Hf2O6SnSr in Amm2 by DFT-r2SCAN → volume per atom 14.2 A^3/atom
δ′-NTi2 in I41/amd, -0.75% isotropic strain within the (001) plane by PET-OMat-S (machine-learned potential) → volume per atom 12.6 A^3/atom; vs expt.: unstrained NTi2 (I41/amd): volume 12.58 Å³/atom (diffraction)